{"formula": "CaV2As2", "sg": "P-3m1, no. 164", "case": "(0001) in-plane biaxial strain of +0.75%", "xc": "SevenNet-0 (machine-learned potential)", "V/N [Å³/atom]": 19.6}
{"formula": "ZnO (zinc oxide)", "sg": "P63mc, no. 186", "xc": "PET-OMat-S (machine-learned potential)", "V/N [Å³/atom]": 12.4}
{"formula": "TaSiC2", "sg": "P3m1, no. 156", "xc": "DFT-PBEsol", "V/N [Å³/atom]": 12.2}
{"formula": "IrNiAs", "sg": "P4/nmm, no. 129", "xc": "DFT-PBE", "V/N [Å³/atom]": 13.8}
{"formula": "BaSrIrO4", "sg": "I4mm, no. 107", "xc": "DFT-PBEsol", "V/N [Å³/atom]": 14.3}
{"formula": "K2MgHfO4", "sg": "C2/m, no. 12", "case": "+1% strain applied along the [001] axis", "xc": "DFT-PBE", "V/N [Å³/atom]": 14.1}
{"formula": "InGa3S4", "sg": "P3m1", "xc": "r2SCAN+D4", "V/N [Å³/atom]": 22.8}
{"formula": "In2CS", "sg": "P3m1, no. 156", "case": "(0001) in-plane biaxial strain of -1%", "xc": "DFT-PBEsol", "V/N [Å³/atom]": 20.3}
{"formula": "ordered Hf0.25Zr0.75N", "sg": "P-3m1, no. 164", "xc": "DFT-PBEsol", "V/N [Å³/atom]": 11.7}
{"formula": "Ag3Sb", "sg": "P63/mmc", "xc": "DFT (LDA)", "V/N [Å³/atom]": 19.5, "measured": "Ag3Sb (Pmm2): volume = 18.69 Å³/atom (diffraction)"}
{"formula": "NbMoTi2Si4", "sg": "Pmm2", "xc": "DFT-PBEsol", "V/N [Å³/atom]": 14.6}
{"formula": "Pb2Cd3S4Se", "sg": "Imm2, no. 44", "case": "(001) in-plane biaxial strain of +1.5%", "xc": "DFT-PBEsol", "V/N [Å³/atom]": 29.3}